Calculated properties

Sc<sub>2</sub>YAlO<sub>6</sub> (space group R3) by SevenNet-l3i5 (machine-learned potential) => incompressibility 162 GPa
villiaumite (sodium fluoride) by rSCAN => calculated band gap 7.21 eV [measured: band gap = 11.5 eV]
ThCr2Si2-type BaRh2As2 (space group I4/mmm) by DFT (PBEsol) => density of electronic states g(E) within roughly 0.2 eV on either side of the Fermi level 0.653 states/eV per atom
Sn<sub>6</sub>GePb<sub>9</sub> (space group R3m) by PET-MAD-S 1.6 (machine-learned potential) => Voigt–Reuss–Hill shear modulus 14.16 GPa, polycrystalline Young's modulus (Hill) 37.59 GPa, elastic tensor component C<sub>11</sub> 58.88 GPa, elastic tensor component C<sub>12</sub> 27.52 GPa, elastic tensor component C<sub>13</sub> 23.17 GPa, elastic tensor component C<sub>33</sub> 61.42 GPa
MgCaAl<sub>4</sub>O<sub>8</sub> (space group F-43m) by DFT (PBEsol) (remark: without LO-TO splitting) => ω<sub>max</sub>(Γ) 803 cm^-1
PbHfS3 (space group Pnma), -1.5% uniaxial strain along [010] by DFT (PBE) => mean atomic volume 24.8 A^3/atom [measured: unstrained PbHfS3 (Pnma): volume = 23.40 Å³/atom (diffraction)]
YTiO<sub>2</sub>S (space group P4/mmm) by MACE-MPA-0 (machine-learned potential) => lowest optical phonon frequency at Γ (imaginary shown as negative) -252.6 cm^-1
IrNi<sub>3</sub> (space group Pmm2) by DFT (PBEsol) (remark: doubtful) => magnetic moment 0.58 μB per atom
AlTaC<sub>2</sub> (space group P6<sub>3</sub>mc) by DFT (LDA) => enthalpy of formation 0.02 eV atom⁻¹
NbSiC<sub>2</sub> (space group P6<sub>3</sub>mc), pressure: 5 GPa by DFT (r2SCAN) => density of electronic states g(E) within roughly 0.2 eV on either side of the Fermi level 0.378 states/eV per atom
Ge2Bi2SeTe4 (space group Cm) by DFT (PBEsol) (remark: without LO-TO splitting) => ω<sub>max</sub>(Γ) 156 cm^-1
CuZn (space group R-3m) by PBE+D4 => mean atomic volume 12.7 A^3/atom [measured: CuZn (Pm-3m): volume = 12.77 Å³/atom (diffraction)]
CSiO<sub>4</sub> (space group P-3m1) by MACE-MPA-0+D3(BJ) (machine-learned potential) => enthalpy of formation -1.52 eV atom⁻¹
MoSSe (space group P-3m1) by PBE+D3(BJ) => crystal density 6.200 g cm⁻³, average nearest-neighbor distance ⟨d<sub>NN</sub>⟩ 2.444 Å
Hf4ZnPbC2 (space group P-6m2) by DFT (PBE) => enthalpy of formation -0.62 eV atom⁻¹
ZnTe (space group P6222) by DFT (r2SCAN) => calculated band gap 0.98 eV [measured: ZnTe (F-43m): band gap = 2.39 eV (2 K)]
chalcopyrite CuBS<sub>2</sub>, +1.2% equibiaxial strain in (001) by DFT (PBEsol) => lowest optical phonon frequency at Γ (imaginary shown as negative) 94.98 cm^-1, ε<sub>∞</sub> (isotropic average) 8.512, directionally averaged long-wavelength refractive index 2.917
HfNiSi<sub>4</sub> (space group R-3m) by MACE-MPA-0 (machine-learned potential) => Voigt–Reuss–Hill shear modulus 58.32 GPa, polycrystalline Young's modulus (Hill) 148.7 GPa, elastic tensor component C<sub>11</sub> 158.7 GPa, elastic tensor component C<sub>12</sub> 68.72 GPa, elastic tensor component C<sub>13</sub> 75.05 GPa, elastic tensor component C<sub>33</sub> 264.4 GPa
Hf<sub>2</sub>ZrNbN<sub>4</sub> (space group P2/m), -1.2% equibiaxial strain in (001) by DFT (PBE) => calculated band gap 0.00 eV
WMoSe<sub>2</sub>Te<sub>2</sub> (space group P-6m2) by DFT (LDA) => calculated lowest direct bandgap 0.561 eV
ZrTiNbN<sub>3</sub> (space group Imm2), +1.6% equibiaxial strain in (001) by DFT (PBE) => a-axis lattice constant 3.171 Å, length of lattice vector b 4.503 Å, cell parameter along the c axis 9.315 Å, crystal density 6.842 g cm⁻³, average nearest-neighbor distance ⟨d<sub>NN</sub>⟩ 2.189 Å, shortest N–X distance (X in the first shell) 2.148 Å
hcp Mg (space group P63/mmc), -2.4% biaxial strain in the (11-20) plane by MEAM (force field) => lowest optical phonon frequency at Γ (imaginary shown as negative) 141.0 cm^-1
BaCaZr<sub>2</sub>O<sub>6</sub> (space group P4/mmm), P4/mmm configuration 2 prior to optimization by DFT (PBE) (remark: doubtful: it includes the strain energy of another functional's geometry) => enthalpy of formation -3.21 eV atom⁻¹
InGaP<sub>2</sub> (space group P3m1) by DFT (PBE) => enthalpy of formation -0.29 eV atom⁻¹